First-principles data

Calculations on Ni$_{2}$GeSi in Pmn2$_{1}$ with PBEsol yield an electronic density of states near the Fermi level (within about 0.4 eV) of 0.291 states/eV per atom, a G$_{Hill}$ of 73.52 GPa, a Hill Young's modulus E$_{H}$ of 192.6 GPa, a ν$_{H}$ of 0.310, an aggregate compressional wave velocity V$_{P}$ of 6.056 km/s and a polycrystalline transverse sound velocity of 3.179 km/s.
With SG4, we obtain for TiNb$_{3}$Co$_{4}$Ni$_{2}$Al$_{2}$ in Cm an electronic density of states near the Fermi level (within about 0.4 eV) of 0.876 states/eV per atom.
Calculations on Cd$_{2}$HgSeTe$_{2}$ in P1 with r2SCAN+D3(BJ) yield a mean atomic volume of 33 Å3/atom.
With PET-OMat-S (machine-learned potential), we obtain for Ti3RuRh2 in P4/mmm a frequency of the lowest Γ-point optical mode (negative values denote imaginary frequencies) of 91.41 1/cm.
With HISS, we obtain for IrRh2Te3S6 in C2/m (remark: doubtful: the cell and its end members may not have kept one structure) an enthalpy of mixing ΔH$_{mix}$ from the R$\bar{3}$m end members RhTeS$_{2}$ and IrTeS$_{2}$ of 0.475 meV per atom.
Calculations on Zr$_{2}$PdSb$_{3}$ in P$\bar{4}$m2 with PBEsol yield an electronic density of states near the Fermi level (within about 0.2 eV) of 0.537 states/eV per atom, an intraband plasma frequency ω$_{p}$ (isotropic average) of 3.750 eV, an unscreened plasma energy in the basal plane of 4.452 eV, an intraband plasma frequency ω$_{p}$ (E ∥ c) of 1.599 eV, an orientationally averaged ρλ figure of merit of 19.82 10⁻¹⁶ Ω m² and a basal-plane ρλ of 14.61 10⁻¹⁶ Ω m².
Calculations on NbAs in I4$_{1}$md (-1.2% biaxial strain in the (100) plane) with PBEsol yield a calculated band gap E$_{g}$ of 0.0 eV. Experimentally, unstrained NbAs (I41md) has a band gap of 0 eV (a metal, no gap).
With r2SCAN, we obtain for CaMg$_{2}$N$_{2}$ in P$\bar{3}$m1 (-2.25% uniaxial strain along [0001]) an average transverse strain of 0.440 %.
Calculations on c-Zr$_{3}$N$_{4}$ (-2% biaxial strain in the (001) plane) with HSE06 yield a mean atomic volume of 11 Å3/atom. When unstrained Zr3N4 (I-43d) is measured, the volume is 10.94 Å³/atom (diffraction).
With AM05+U, we obtain for ZnGdPtGe2 in I-4m2 an electronic density of states near the Fermi level (within about 0.2 eV) of 0.200 states/eV per atom, a spin polarisation of the electronic states near the Fermi level of -7.72 % and a maximum local spin moment of 6.923 μB.
With HSE06, we obtain for rock-salt ZrC in Fm-3m (+3% biaxial strain in the (110) plane) a calculated band gap E$_{g}$ of 0.0 eV.
With r2SCAN+D3(BJ), we obtain for InGa$_{5}$Te$_{3}$Se$_{3}$ in Cm (+2% uniaxial strain along [010]) an E(ε) − E(0) of 2.371 meV per atom and an applied uniaxial stress (σ > 0 for tension) of 1.303 GPa.
With SCAN+rVV10, we obtain for CdSbI in P2$_{1}$/m (remark: doubtful: the gap is so narrow that the bands may be inverted) an average electron effective mass of 0.14 m_e.
Calculations on AgTaS$_{3}$ in Cmcm with PBEsol (remark: without LO-TO splitting) yield a top zone-centre optical mode of 387 1/cm.
With PBEsol, we obtain for NaSbSe2 in R-3m (+1.5% biaxial strain in the (11-20) plane, other dimensions held) (remark: without LO-TO splitting) a top zone-centre optical mode of 185 1/cm.
With PET-OMat-S (machine-learned potential), we obtain for Ge3Sn3S4Se2 in P3m1 a G$_{Hill}$ of 17.76 GPa, a Hill Young's modulus E$_{H}$ of 45.50 GPa, a single-crystal elastic constant C11 of 74.97 GPa, a single-crystal elastic constant C12 of 22.38 GPa, a single-crystal elastic constant C13 of 24.62 GPa and a single-crystal elastic constant C33 of 36.51 GPa.
Calculations on Nb$_{2}$NiAl$_{3}$ in R$\bar{3}$m with LDA yield a formation energy per atom of -0.5 eV atom⁻¹.
Calculations on Co$_{3}$Si in P6$_{3}$/mmc (+1.2% uniaxial strain along [0001]) with HISS (remark: without LO-TO splitting) yield a top zone-centre optical mode of 381 1/cm.
Calculations on BaY$_{2}$S$_{2}$Se$_{2}$ in Cccm with AM05 yield an orientationally averaged effective hole mass (harmonic average) of 1.160 m_e.
Calculations on GaAl$_{3}$As$_{4}$ in P$\bar{4}$3m with PET-OMat-S (machine-learned potential) yield a mean atomic volume of 24 Å3/atom.
With r2SCAN, we obtain for HgPb$_{3}$Se$_{4}$ in P$\bar{4}$3m a mean atomic volume of 37 Å3/atom.
Calculations on BaP$_{3}$ in C2/m (+1% biaxial strain in the (100) plane) with PET-OMat-S (machine-learned potential) yield an E(ε) − E(0) of 1.093 meV per atom and a mean biaxial stress (tension positive) of 0.697 GPa.
Calculations on Y6SbAs3Se2 in C2 with PBEsol yield a formation energy per atom of -1.7 eV atom⁻¹.
Calculations on Y2CuGa in Fm-3m with PET-OMAD-S (machine-learned potential) yield a frequency of the lowest Γ-point optical mode (negative values denote imaginary frequencies) of 72.86 1/cm.